Simulation summary

According to WC, tetragonal Co1 Fe1 Ni6 in P4/mmm, #123 has a density of states within about 0.2 eV of the Fermi level of 1.263 states/eV per atom, a spin polarisation near the Fermi level of -75.51 % and a largest spin moment on one atom of 2.808 μB.

According to HSE06, monoclinic ordered CuIn0.5Al0.5O2 in C2/m, #12 has a theoretical smallest direct gap of 2.643 eV.

According to TPSS, rhombohedral Cd2 Pb2 Sn1 Te5 in R3m, #160 has a formation energy of -0.34 eV per atom.

At the PBEsol level, tetragonal In2 O2 Te1 in I4/mmm, #139 shows a lowest optical phonon at the zone centre (negative if imaginary) of -36.39 cm⁻¹.

According to PBE, HgTe in P3221 (+1% biaxial strain in the (0001) plane, other dimensions held) has a mean distance to the nearest neighbour of 2.730 Å, a shortest distance from Hg to its first shell of neighbours of 2.730 Å and a longest distance from Hg to its first shell of neighbours of 2.730 Å.

At the r2SCAN level, orthorhombic BP (boron monophosphide) in Fmm2, #42 shows a theoretical smallest direct gap of 1.028 eV. When BP (F-43m) is measured, the smallest direct gap is 4.25 eV (film, photo- and electroreflectance).

At the PBE level, cubic C (carbon) in Fd-3m, #227 shows a shear modulus (Hill average) of 511.9 GPa, a Young's modulus (Hill average) of 1097 GPa, an elastic constant C11 of 1034 GPa, an elastic constant C12 of 122.8 GPa and an elastic constant C44 of 553.5 GPa. In the lab, it shows a shear modulus of 534 GPa, a Young's modulus of 1140 GPa (diamond, approximate), a C11 of 1079 GPa (single crystal, 300 K), a C12 of 125.2 GPa (cubic, 298 K) and a C44 of 576 GPa (cubic, single crystal).

According to PBEsol, cubic zinc monosulfide (biaxial ε∥ = +1%, (001) plane) has an energy relative to the unstrained cell of 0.901 meV/atom and a mean in-plane stress, positive in tension of 0.905 GPa.